{"compound": "gallium(II) telluride (GaTe)", "space_group": "R3m, No. 160", "system": "freestanding sheet, N = 2 layers", "method": "r2SCAN+D3(BJ)", "calculated band-gap energy [eV]": 1.15, "measured": "GaTe (C2/m): band gap = 1.67 eV (nanostructure, 4 layers, room-temperature photoluminescence peak)"}
{"compound": "hafnium tritelluride (HfTe3)", "space_group": "P2_1/m, No. 11", "system": "freestanding sheet, thickness 1 layer", "method": "PBE+D3(BJ)", "remark": "doubtful", "energy of cleavage [J/m^2]": 0.63}
{"compound": "V2CN", "space_group": "P4/mmm, No. 123", "system": "(110) slab, t_film = 6.2 Å", "method": "r²SCAN", "WF [eV]": 3.96}
{"compound": "GaAl2Sb3", "space_group": "P3m1, No. 156", "system": "(11-20) slab, t_film = 4.4 Å", "method": "GGA-PBE", "calculated smallest direct gap [eV]": 1.424}
{"compound": "SnPbAl4O8", "space_group": "Pm, No. 6", "method": "GGA-PBEsol", "electron effective mass [m_e]": 0.85}
{"compound": "GeSiO4", "space_group": "Cmmm", "system": "(100) surface, 9.1 Å film", "method": "HSE06@PBE", "calculated smallest direct gap [eV]": 4.524}
{"compound": "Ag2Ni3Sn2", "space_group": "Cm, No. 8", "method": "MACE-MPA-0 (machine-learned potential)", "Hill-averaged shear modulus GH [GPa]": 24.92, "Young's modulus E in the Hill approximation [GPa]": 67.94, "Hill-averaged Poisson ratio": 0.363, "longitudinal wave velocity of the polycrystalline aggregate [km/s]": 3.658, "S-wave velocity of the polycrystalline material [km/s]": 1.695, "elastic-constant Debye temperature TD [K]": 220.1}
{"compound": "HfZrSi2", "space_group": "P2_1/m, No. 11", "system": "(010) slab, t_film = 5.7 Å", "method": "WC", "WF [eV]": 3.60}
{"compound": "Sn2S3Te", "space_group": "P3m1, No. 156", "system": "point defect Cl_S (site 2 of 3), site fraction 1/12", "method": "r2SCAN+D3(BJ)", "unit cell dimension a [Å]": 3.785, "c-axis length [Å]": 12.31, "average bond length at the dopant site (3 nearest neighbors) [Å]": 2.787, "volumetric strain based on volume per atom [%]": 1.523}
{"compound": "CsErSe4", "space_group": "P4/nbm", "method": "MACE-MPA-0 (machine-learned potential)", "remark": "not the ground state", "V/N [Å³ per atom]": 29.6}
{"compound": "In2AlAs3", "space_group": "P3m1", "system": "neutral As vacancy (site 1 of 6), 48-atom cell", "method": "r²SCAN", "maximum spin magnetic moment on a single atom [μB]": 0.072}
{"compound": "delafossite LaCuO2", "system": "(11-20) slab, t_film = 3.8 Å", "method": "GGA-PBEsol", "ionization potential [eV]": 4.12}
{"compound": "BiSbS3", "system": "point defect Sb_S (q = 0) (next to 1 Bi and 2 Sb) in a sheet, 20-atom supercell, referenced to the pure elements", "method": "r²SCAN", "E_f [eV]": 1.41}
{"compound": "TiRuSi", "space_group": "Pnma, No. 62", "system": "(001) slab, t_film = 14.5 Å", "method": "GGA-PBE", "γ_surf [J/m^2]": 2.42}
{"compound": "indium(III) antimonide (InSb)", "space_group": "P3m1, No. 156", "system": "point defect Sn_In, site fraction 1/18", "method": "GGA-PBEsol", "unit cell dimension a [Å]": 4.634, "c-axis length [Å]": 7.519, "average bond length at the dopant site (4 nearest neighbors) [Å]": 2.867, "volumetric strain based on volume per atom [%]": 0.636}
{"compound": "Zn4CdS3Se2", "space_group": "Cm, No. 8", "method": "PET-OMat-S (machine-learned potential)", "bulk modulus K [GPa]": 60}
{"compound": "Sn3Si3Ge2", "space_group": "Cm", "method": "GGA-PBE", "formation energy per atom [eV atom⁻¹]": 0.18}
{"compound": "Li3TlTe3", "space_group": "Pm-3m, No. 221", "system": "point defect Vac_Te (q = 0), supercell size: 28 atoms", "method": "PW91", "remark": "doubtful", "electronic density of states near the Fermi level (within about 0.4 eV) [states/eV per atom]": 0.204}
{"compound": "fcc copper", "system": "(111) slab, t_film = 10.3 Å", "method": "LDA (VWN)", "remark": "doubtful: it includes the strain energy of another functional's geometry", "γ_surf [J/m^2]": 1.83, "measured": "Cu (fcc, Fm-3m): mean surface energy = 1.7 J/m²"}
{"compound": "InGaAlN3", "space_group": "P3m1", "system": "neutral Al vacancy (site 2 of 2), 36-atom cell, from the pure elements", "method": "GGA-PBE", "remark": "doubtful: it includes the strain energy of another functional's geometry", "E_f [eV]": 8.48}
{"compound": "Cd2SSe", "space_group": "Cm, No. 8", "method": "GGA-PBE", "remark": "doubtful", "ε(0)": 10.9}
{"compound": "Si3C2Ge", "space_group": "C222_1, No. 20", "system": "(110) slab, t_film = 4.6 Å", "method": "DFT-LDA", "conduction band minimum below the vacuum level [eV]": 4.40}
{"compound": "Ba3Ac", "space_group": "P6_3/mmc, No. 194", "system": "point defect Y_Ba, site fraction 1/18", "method": "r²SCAN", "c-axis length [Å]": 6.936, "average bond length at the dopant site (12 nearest neighbors) [Å]": 4.157, "volumetric strain based on volume per atom [%]": -3.040}
{"compound": "SrIn2Al2", "space_group": "Imm2", "system": "(100) surface, 9.4 Å film", "method": "GGA-PBE", "mean nearest-neighbor separation [Å]": 2.912, "film thickness t from the outermost nuclear positions [Å]": 7.654, "min. internuclear distance [Å]": 2.715}